Within HSE06, a Sn dopant on a Sb site in Al₆As₅Sb (space group R3) (on 1 of 4 sublattice sites) is found to have a theoretical largest eigenvalue gap in the neighborhood of the Fermi level of 1.778 eV and a theoretical highest occupied to lowest unoccupied eigenvalue gap of 0.000 eV.
ordered Ga₀.₂₅Al₀.₇₅N (space group P-1) was studied in LDA, where its theoretical largest eigenvalue gap in the neighborhood of the Fermi level equals 2.924 eV and its theoretical highest occupied to lowest unoccupied eigenvalue gap equals 2.924 eV. When Ga0.25Al0.75N (alloy, wurtzite, P63mc) is measured, the band gap is 5.25 eV (film, 300 K, deep-UV photoluminescence).
The neutral Si vacancy in Mg₂TiSiN₄ (space group Pmn2₁) (32-atom supercell) was studied in DD-r2SCANH, where its theoretical largest eigenvalue gap in the neighborhood of the Fermi level equals 1.609 eV, its theoretical highest occupied to lowest unoccupied eigenvalue gap equals 1.530 eV, its net magnetic moment of the simulation cell (spin only) equals 4 Bohr magnetons and its maximum local spin moment equals 0.679 Bohr magnetons.
Within HSE06, CdZn₅Te₆ (space group P-4m2) is found to have a theoretical largest eigenvalue gap in the neighborhood of the Fermi level of 2.027 eV and a theoretical highest occupied to lowest unoccupied eigenvalue gap of 2.027 eV.
Within PBEsol, a Cu dopant on a Fe site in Ba₃CaFe₂O₉ (space group P-3m1) (on 1 of 6 sublattice sites) is found to have a theoretical largest eigenvalue gap in the neighborhood of the Fermi level of 0.456 eV and a theoretical highest occupied to lowest unoccupied eigenvalue gap of 0.157 eV.
Within r2SCAN+D3(BJ), a Ti dopant on a Ga site (site 3 of 3) in Ga₃AlNAs₃ (space group Pmm2) (on 1 of 12 sublattice sites) is found to have a theoretical largest eigenvalue gap in the neighborhood of the Fermi level of 0.230 eV and a theoretical highest occupied to lowest unoccupied eigenvalue gap of 0.230 eV.
A F dopant on an O site (site 2 of 2) in LiBiZr₂O₆ (space group R3) (8.33% F substitution) was studied in mBJ, where its theoretical largest eigenvalue gap in the neighborhood of the Fermi level equals 1.641 eV and its theoretical highest occupied to lowest unoccupied eigenvalue gap equals 1.576 eV.
Ga₂AlPSb₂ (space group P1) was studied in HSE06, where its theoretical largest eigenvalue gap in the neighborhood of the Fermi level equals 0.925 eV and its theoretical highest occupied to lowest unoccupied eigenvalue gap equals 0.925 eV.
Within HSE06, a neutral native O interstitial in lacroixite (NaAlPO₄F) (48-atom supercell) is found to have a theoretical largest eigenvalue gap in the neighborhood of the Fermi level of 7.297 eV and a theoretical highest occupied to lowest unoccupied eigenvalue gap of 7.297 eV.
A Cl dopant on a Br site (5-fold site) in Li₂MnBr₄ (space group Cmmm) (on 1 of 16 sublattice sites) was studied in DSH, where its theoretical largest eigenvalue gap in the neighborhood of the Fermi level equals 6.367 eV, its theoretical highest occupied to lowest unoccupied eigenvalue gap equals 6.367 eV, its net magnetic moment of the simulation cell (spin only) equals 20 Bohr magnetons and its maximum local spin moment equals 4.750 Bohr magnetons.
An In dopant on a Zn site in ordered Mg₀.₂Hg₀.₄Zn₀.₄Se (space group I-4m2) (on 1 of 10 sublattice sites) was studied in r2SCAN+rVV10, where its theoretical largest eigenvalue gap in the neighborhood of the Fermi level equals 0.727 eV and its theoretical highest occupied to lowest unoccupied eigenvalue gap equals 0.000 eV.
S substituting for O in Ra2YOsO6 (space group Fm-3m) (1 in 18) was studied in r2SCAN (remark: not the ground state), where its theoretical largest eigenvalue gap in the neighborhood of the Fermi level equals 0.449 eV and its theoretical highest occupied to lowest unoccupied eigenvalue gap equals 0.449 eV.
Within HISS, a Br dopant on a S site (site 2 of 3) in BeY₃CrS₇ (space group P6₃) (on 1 of 14 sublattice sites) (remark: not the ground state; doubtful) is found to have a theoretical largest eigenvalue gap in the neighborhood of the Fermi level of 2.391 eV.
Within revPBE0, ordered InAs₀.₇₅Sb₀.₂₅ (space group I-42m) (remark: doubtful: the k-mesh, or the interpolation on it, may be too coarse) is found to have a theoretical largest eigenvalue gap in the neighborhood of the Fermi level of 0.669 eV and a theoretical highest occupied to lowest unoccupied eigenvalue gap of 0.669 eV.
Within HISS, MgCN₂ (space group R-3m) is found to have a theoretical largest eigenvalue gap in the neighborhood of the Fermi level of 5.861 eV and a theoretical highest occupied to lowest unoccupied eigenvalue gap of 5.861 eV.
Cd4GeSe6 (space group Cc) was studied in r2SCAN+rVV10, where its theoretical largest eigenvalue gap in the neighborhood of the Fermi level equals 1.180 eV and its theoretical highest occupied to lowest unoccupied eigenvalue gap equals 1.180 eV. Experiment gives Cd4GeSe6 (Cc) a band gap of 1.77 eV (single crystal, direct, photocurrent quantum yield spectra).
Within DD-RSH-CAM, a Li dopant on a Cu site in 3R-LaCuO₂ (on 1 of 8 sublattice sites) (remark: doubtful: the k-points may have missed a band edge, or a crossing of bands) is found to have a theoretical largest eigenvalue gap in the neighborhood of the Fermi level of 4.949 eV and a theoretical highest occupied to lowest unoccupied eigenvalue gap of 4.949 eV.
Within HSE06, an Ir dopant on a Nb site in monoclinic AlNbO₄ (space group C2/m) (25% Ir substitution) is found to have a theoretical largest eigenvalue gap in the neighborhood of the Fermi level of 2.075 eV, a theoretical highest occupied to lowest unoccupied eigenvalue gap of 2.075 eV and a net magnetic moment of the simulation cell (spin only) of 2 Bohr magnetons.
Within N12, the neutral O vacancy (next to 2 Ta) in ordered KTa₀.₇₅Nb₀.₂₅O₃ (space group Im-3m) (40-atom supercell) is found to have a theoretical largest eigenvalue gap in the neighborhood of the Fermi level of 1.730 eV and a theoretical highest occupied to lowest unoccupied eigenvalue gap of 0.000 eV.
A Cl dopant on a F site (site 2 of 2) in Sr₂ZnTe₂F₂ (space group P-4m2) (on 1 of 8 sublattice sites) was studied in SCAN+rVV10, where its theoretical largest eigenvalue gap in the neighborhood of the Fermi level equals 2.073 eV and its theoretical highest occupied to lowest unoccupied eigenvalue gap equals 2.073 eV.
Within HSE06, a Ga dopant on a Zn site in Ca₃ZnMnO₆ (space group R-3c) (on 1 of 4 sublattice sites) (remark: not the ground state; doubtful) is found to have a theoretical largest eigenvalue gap in the neighborhood of the Fermi level of 1.257 eV.
ordered Sb₂SSe₀.₅Te₁.₅ (space group P1) was studied in LDA, where its theoretical largest eigenvalue gap in the neighborhood of the Fermi level equals 0.428 eV and its theoretical highest occupied to lowest unoccupied eigenvalue gap equals 0.428 eV.
A Cd dopant on a Sr site (8-fold site) in SrHfO₃ (space group Cmcm) (on 1 of 8 sublattice sites) was studied in DD-RSH-CAM, where its theoretical largest eigenvalue gap in the neighborhood of the Fermi level equals 6.363 eV and its theoretical highest occupied to lowest unoccupied eigenvalue gap equals 6.363 eV. Experiment gives undoped SrHfO3 (cubic perovskite, Pm-3m) a band gap of 6.1 eV.
The neutral S vacancy (site 1 of 2) in TiS₂ (space group I4/m) (36-atom supercell) was studied in HSE06 (remark: doubtful: the moment doesn't fit the electron count, so bands are partly filled on this k-mesh), where its theoretical largest eigenvalue gap in the neighborhood of the Fermi level equals 0.412 eV, its theoretical highest occupied to lowest unoccupied eigenvalue gap equals 0.000 eV, its net magnetic moment of the simulation cell (spin only) equals 1 Bohr magnetons and its maximum local spin moment equals 0.526 Bohr magnetons. Experiment gives undoped TiS2 (C6 (CdI2 type), P-3m1) an optical gap of 0.7 eV (298 K, near-stoichiometric, slightly Ti-rich).